DFT results

| Compound | Space group | System | Functional | Result | observed |
|---|---|---|---|---|---|
| triclinic LiMgBO3 | P-1, triclinic | - | DFT-r2SCAN | a 5.052 Å; length of lattice vector b 5.134 Å; c-axis length 5.752 Å; crystallographic density Dx 2.625 g/cm^3; ⟨dNN⟩ 1.568 Å | - |
| orthorhombic B3AlP3As | Amm2, orthorhombic | - | DFT-r2SCAN | a 3.391 Å; length of lattice vector b 6.927 Å; c-axis length 9.813 Å; crystallographic density Dx 3.274 g/cm^3; ⟨dNN⟩ 2.070 Å; shortest center-to-vertex distance in the As coordination polyhedron 2.040 Å | - |
| In3Al2As4Sb | Imm2 | - | DFT-r2SCAN | a 4.252 Å; length of lattice vector b 4.270 Å; c-axis length 30.12 Å; crystallographic density Dx 4.979 g/cm^3; ⟨dNN⟩ 2.569 Å | - |
| SnGe3S2Se2 | R3m | at 6 GPa | DFT-PBEsol | a 3.812 Å; c-axis length 37.66 Å; crystallographic density Dx 5.871 g/cm^3; ⟨dNN⟩ 2.658 Å; shortest center-to-vertex distance in the Sn coordination polyhedron 2.747 Å; distance from Sn to its farthest first-shell neighbor 2.747 Å | - |
| tetragonal FePd2Cu | P4/mmm, tetragonal | uniaxial [001] strain of +1.5% | DFT-r2SCAN | a 2.748 Å; c-axis length 7.176 Å; crystallographic density Dx 10.18 g/cm^3; ⟨dNN⟩ 2.643 Å; shortest center-to-vertex distance in the Cu coordination polyhedron 2.641 Å; distance from Cu to its farthest first-shell neighbor 2.748 Å | - |
| hexagonal Pt2B | P63/mmc, hexagonal | (0001) in-plane biaxial strain of +0.75% | DFT-r2SCAN | a 2.948 Å; c-axis length 10.28 Å; crystallographic density Dx 17.22 g/cm^3; ⟨dNN⟩ 2.188 Å; shortest center-to-vertex distance in the B coordination polyhedron 2.188 Å; distance from B to its farthest first-shell neighbor 2.188 Å | - |
| rhombohedral MgZnTe2 | R3m, rhombohedral | (0001) in-plane biaxial strain of -0.75% | DFT-r2SCAN | a 4.403 Å; c-axis length 22.01 Å; crystallographic density Dx 4.651 g/cm^3; ⟨dNN⟩ 2.682 Å; shortest center-to-vertex distance in the Zn coordination polyhedron 2.652 Å; distance from Zn to its farthest first-shell neighbor 2.681 Å | - |
| InCu3O2 | R-3m | at 15 GPa | DFT-PBEsol | a 5.315 Å; crystallographic density Dx 7.168 g/cm^3; ⟨dNN⟩ 1.884 Å; (V − V0)/V0 -15.33 % | - |
| orthorhombic B4P3Sb | Amm2, orthorhombic | - | DFT-r2SCAN | a 3.331 Å; length of lattice vector b 6.683 Å; c-axis length 9.471 Å; crystallographic density Dx 4.063 g/cm^3; ⟨dNN⟩ 1.991 Å; shortest center-to-vertex distance in the B coordination polyhedron 1.925 Å | - |
| triclinic CdZnSi2SbP3 | P1, triclinic | at 4 GPa | DFT-HSE06 | a 5.579 Å; length of lattice vector b 5.664 Å; c-axis length 6.579 Å; crystallographic density Dx 4.422 g/cm^3; ⟨dNN⟩ 2.314 Å; shortest center-to-vertex distance in the Si coordination polyhedron 2.231 Å | - |
| tetragonal CrMoNi8 | P4/m, tetragonal | - | DFT-r2SCAN | a 5.596 Å; c-axis length 3.486 Å; crystallographic density Dx 9.395 g/cm^3; ⟨dNN⟩ 2.462 Å | - |
| Nb2Rh2In | I4/mmm | - | DFT-r2SCAN | a 3.224 Å; c-axis length 16.22 Å; crystallographic density Dx 9.978 g/cm^3; ⟨dNN⟩ 2.720 Å; average nearest-neighbor distance around Nb (CN = 14) 2.961 Å | - |
| tetragonal Sn3Ge2C | I-4m2, tetragonal | uniaxial [001] strain of +2% | DFT-r2SCAN | a 4.047 Å; c-axis length 17.78 Å; crystallographic density Dx 5.857 g/cm^3; ⟨dNN⟩ 2.468 Å; shortest center-to-vertex distance in the Sn coordination polyhedron 2.338 Å; distance from Sn to its farthest first-shell neighbor 2.606 Å | - |
| Tl2HSeBr | P21/m | - | DFT-r2SCAN | a 6.598 Å; length of lattice vector b 4.832 Å; c-axis length 9.404 Å; crystallographic density Dx 6.656 g/cm^3; ⟨dNN⟩ 2.459 Å; lattice parameter β (conventional cell) 108.9 deg | - |
| trigonal Se | P3121 | at 6 GPa | r²SCAN+D3(BJ) | a 3.861 Å; c-axis length 5.110 Å; crystallographic density Dx 5.965 g/cm^3; (V − V0)/V0 -18.61 % | Se (grey, P3121) at ambient pressure: density 4810 kg/m³; Se (γ, A8, P3121) at ambient pressure: a = 4.366, c = 4.954 Å (298 K) |
| LaCuAuGe2 | F222 | - | DFT-r2SCAN | a 6.102 Å; length of lattice vector b 6.111 Å; c-axis length 10.48 Å; crystallographic density Dx 9.255 g/cm^3; ⟨dNN⟩ 2.682 Å; average nearest-neighbor distance around Cu (CN = 4) 2.557 Å | - |
| CaMg2N2 | P-3m1 | -0.75% uniaxial strain along [0001] | DFT-r2SCAN | a 3.535 Å; c-axis length 6.012 Å; crystallographic density Dx 2.978 g/cm^3; ⟨dNN⟩ 2.212 Å; shortest center-to-vertex distance in the N coordination polyhedron 2.116 Å; distance from N to its farthest first-shell neighbor 2.236 Å | unstrained CaMg2N2 (P-3m1): a = 3.54, c = 6.091 Å |
| orthorhombic LaYO3 | Pnma | at 3 GPa | DFT-r2SCAN | a 6.059 Å; length of lattice vector b 8.448 Å; c-axis length 5.851 Å; crystallographic density Dx 6.118 g/cm^3; ⟨dNN⟩ 2.262 Å; shortest center-to-vertex distance in the La coordination polyhedron 2.353 Å | LaYO3 (orthorhombic perovskite, Pnma): a = 5.89, b = 6.086, c = 8.511 Å (Pbnm setting, on the paper's own axes) |
| Si6GeCSn4 | C2 | -1.2% biaxial strain in the (001) plane | DFT-r2SCAN | a 5.583 Å; length of lattice vector b 16.87 Å; c-axis length 5.706 Å; crystallographic density Dx 4.499 g/cm^3; ⟨dNN⟩ 2.293 Å; shortest center-to-vertex distance in the Sn coordination polyhedron 2.267 Å | - |
| Ti2NbPd | Fm-3m | - | DFT-r2SCAN | a 6.348 Å; crystallographic density Dx 7.663 g/cm^3; ⟨dNN⟩ 2.749 Å | - |
| monoclinic CuGaTe2 | Cm, monoclinic | - | DFT-PBEsol | a 7.346 Å; length of lattice vector b 4.253 Å; c-axis length 7.311 Å; crystallographic density Dx 5.995 g/cm^3; ⟨dNN⟩ 2.546 Å; average nearest-neighbor distance around Ga (CN = 4) 2.680 Å | CuGaTe2 (chalcopyrite, I-42d): density 5.95 g/cm³ (298 K) |
| orthorhombic Ru3NiAl4 | Pmmm, orthorhombic | - | DFT-r2SCAN | a 3.012 Å; length of lattice vector b 4.135 Å; c-axis length 8.297 Å; crystallographic density Dx 7.550 g/cm^3; ⟨dNN⟩ 2.533 Å | - |
| triclinic Al3GaO4 | P1, triclinic | - | DFT-r2SCAN | a 5.004 Å; length of lattice vector b 5.006 Å; c-axis length 5.650 Å; crystallographic density Dx 3.013 g/cm^3; ⟨dNN⟩ 1.805 Å; shortest center-to-vertex distance in the Ga coordination polyhedron 1.933 Å | - |
| trigonal LaPtI | P-3m1, trigonal | - | HSE06+D3 | a 4.397 Å; c-axis length 11.71 Å; crystallographic density Dx 7.806 g/cm^3; ⟨dNN⟩ 2.989 Å; shortest center-to-vertex distance in the Pt coordination polyhedron 2.691 Å; distance from Pt to its farthest first-shell neighbor 2.960 Å | - |